Calculated properties

According to hybrid DFT (HSE06), α-PbO (P4/nmm) (+3% uniaxial strain along [001]) has a calculated bandgap of 1.99 eV. As measured, unstrained PbO (tetragonal alpha-PbO, P4/nmm) has a band gap of 1.9 eV (optical measurement).
At the hybrid DFT (HSE06) level, Li2PbCl4 (C2/m, monoclinic) shows a calculated bandgap of 4.57 eV.
According to HLE17, L12 MnPt3 (-0.8% biaxial strain in the (110) plane) has a calculated bandgap of 0.00 eV.
According to HSEsol, Ru3Zn2Si (P2/m, monoclinic) has a calculated bandgap of 0.00 eV.